Computed values

Formula, Space group, System, Functional, Volume [Å³ per atom], observed
TiW2Al5, No. 123, "ε_[110] = -0.5%, uniaxial", MACE-MPA-0 (machine-learned potential), 15, -
KNaSrCaI6, R3, -, MACE-MPA-0 (machine-learned potential), 45, -
C2F3N, P21/c, at 1.5 GPa, MACE-MPA-0+D3(BJ) (machine-learned potential), 13, -
C13H10N4Te5, No. 5, biaxially strained by +1.5% in the (010) plane, r2SCAN+D3(BJ), 15, -
LaY3Hf4O14, R-3m, -0.5% biaxial strain in the (0001) plane, r2SCAN, 13, -
U2Ta, No. 191, -, PBEsol, 19, -
Zr2CoNi, No. 38, "ε_[001] = -1%, uniaxial", PBEsol, 16, -
Ag6Si2O7, No. 12, -, r2SCAN, 14, volume 14.11 Å³/atom (diffraction)
MgVO3, No. 63, -, r2SCAN, 14, MgVO3 (Cmmm): volume 13.88 Å³/atom (diffraction)
LuFeGa5, No. 123, -, PBEsol, 16, -
V6CrGe, P-3, -, r2SCAN, 13, -
WCo7, Fm-3m, -1% biaxial strain in the (001) plane, PET-OMat-S (machine-learned potential), 11, -